Computed values

- Hf5Mo4 (space group P-3m1): AM05 ΔH_f -0.03 eV atom⁻¹
- VSiO2 (space group R-3m): PBEsol+DMFT max. long-lived d moment (PM state) 0.686 Bohr magnetons, max. d-shell μ_inst 1.840 Bohr magnetons, effective mass enhancement 1.840
- MgNbCu4 (space group F-43m): r²SCAN N(E) within ~0.2 eV of E_F 0.731 states/eV per atom
- TiFeIrZn (space group F-43m), spins up-up-down-down: HSE net spin moment 0.00 μB/atom
- CO2 (space group C2/c), at 6 GPa: HSE06+D3(BJ) mean atomic volume 11.5 Å³/atom; vs observed: CO2 (Pa-3) at ambient pressure: volume 14.82 Å³/atom (150 K, diffraction)
- ZrSn2S4Se2 (space group C2/m): DFT-LDA calculated E_g (direct) 0.411 eV
- In2BiSe (space group Imma): GGA-PBEsol mean atomic volume 27.2 Å³/atom
- Rh3Co4Ni (space group Pm): MACE-MPA-0 (machine-learned potential) mean atomic volume 12.5 Å³/atom